{"formula": "MgZnO2", "sg": "Cm", "xc": "HSE06@PBE", "computed E_gap [eV]": 3.89, "measured": "MgZnO2 (alloy, P63mc): band gap 4.5 eV (film)"}
{"formula": "wurtzite CdTe", "sg": "P6₃mc", "xc": "GW (G₀W₀@PBE)", "computed E_gap [eV]": 1.30, "measured": "CdTe (P63mc): band gap 1.47 eV (film, UV-Vis absorption)"}
{"formula": "wurtzite ClLi", "xc": "HSE06@PBE", "computed E_gap [eV]": 7.30, "measured": "ClLi (NaCl structure, Fm-3m): band gap 9.4 eV"}
{"formula": "trigonal AlBN₂", "sg": "P3m1", "xc": "GW (G₀W₀@PBE)", "computed E_gap [eV]": 5.57}
{"formula": "tetragonal Co₂GePd₂Si₅", "sg": "P4mm", "case": "on the lattice of Co2AgPd2Si5", "xc": "LDA", "computed E_gap [eV]": 0.00}
{"formula": "cubic InO₆Sr₂V", "sg": "Fm-3m", "xc": "PBE", "computed E_gap [eV]": 1.64}
{"formula": "hexagonal LuMn₅", "sg": "P6/mmm", "case": "on the lattice of LuNi5", "xc": "PBE", "computed E_gap [eV]": 0.00}
{"formula": "2H-LiNbS₂", "case": "-3.6% uniaxial strain along [11-20]", "xc": "r2SCAN", "computed E_gap [eV]": 0.89}
{"formula": "Pt3Se4Te2", "sg": "P3m1", "xc": "LDA (VWN)", "computed E_gap [eV]": 0.00}
{"formula": "orthorhombic Al₃As₂P", "sg": "Imm2", "xc": "PBE0@PBE", "computed E_gap [eV]": 2.76}
{"formula": "monoclinic ordered Sc₀.₂₅Al₀.₇₅N", "sg": "Cm", "case": "on the lattice of GaAl3N4", "xc": "HSE03", "computed E_gap [eV]": 5.17}
{"formula": "orthorhombic I₃InPb", "sg": "Cmcm", "xc": "WC", "computed E_gap [eV]": 1.62}
{"formula": "rhombohedral B₃C₃La", "sg": "R3m", "xc": "PBEsol", "computed E_gap [eV]": 0.00}
{"formula": "GaTe", "case": "2D slab", "xc": "SCAN", "computed E_gap [eV]": 1.71}
{"formula": "tetragonal CoNiSi₄", "sg": "P4/mmm", "case": "-1.2% biaxial strain in the (001) plane", "xc": "MS2", "computed E_gap [eV]": 0.00}
{"formula": "hexagonal CdSe₄Y₂", "sg": "P-6m2", "case": "at 1.5 GPa", "xc": "HSE06", "computed E_gap [eV]": 1.72}